Simulation summary

BaHgSe2 (space group Pmc21) / PBE0 / calculated band gap: 2.2 eV; vs measured: band gap = 1.56 eV (optical diffuse reflectance spectroscopy)
silver gallium telluride (space group No. 122) / OFR2 / calculated band gap: 0.5 eV; vs measured: band gap = 1.32 eV (chalcopyrite, 300 K)
Mg2Pb (space group Fm-3m) / RPBE / calculated band gap: 0.0 eV
defect chalcopyrite mercury thiogallate (space group No. 82) / HSE06+D3 / calculated band gap: 2.8 eV; vs measured: band gap = 2.84 eV
enargite-type copper thiophosphate / vdW-DF2 / calculated band gap: 0.5 eV
alpha-GeSe (space group Pnma) / HSE06 hybrid DFT / calculated band gap: 1.4 eV; vs measured: band gap = 1.16 eV (orthorhombic)
cubic vanadium monoxide, at the r2SCAN+U geometry / HSE06 hybrid DFT / calculated band gap: 3.2 eV
rubidium titanyl phosphate (space group No. 33) / HSE06 hybrid DFT / calculated band gap: 4.9 eV; vs measured: optical gap = 3.35 eV (along b, polarized transmission)
fluorite-type terbium dioxide, 4f states included as valence states / HSE06 hybrid DFT / calculated band gap: 2.5 eV; vs measured: band gap = 2.0 eV (fluorite, powder, diffuse reflectance)
Bi2CdS4 (space group C2/m) / RPBE / calculated band gap: 1.7 eV
chalcopyrite silver aluminum disulfide / B3LYP / calculated band gap: 3.4 eV; vs measured: band gap = 3.19 eV (single crystal, 300 K, thermoreflectance)
CuCd(SeO3)2 (space group P21/c), on the r2SCAN structure / HISS / calculated band gap: 5.0 eV
cesium manganese tribromide (space group No. 194) / r2SCAN+D4 / calculated band gap: 3.3 eV
sodium telluride (space group No. 225), r2SCAN+rVV10 optimized structure / G0W0 from HSE06 / calculated band gap: 4.1 eV
double perovskite barium magnesium tungstate, single point on the r2SCAN geometry / DD-r2SCANH with spin-orbit coupling / calculated band gap: 5.2 eV
Rb3Sb2Br9 (space group No. 164) / B3LYP / calculated band gap: 3.1 eV; vs measured: optical gap = 2.48 eV (at an unstated temperature)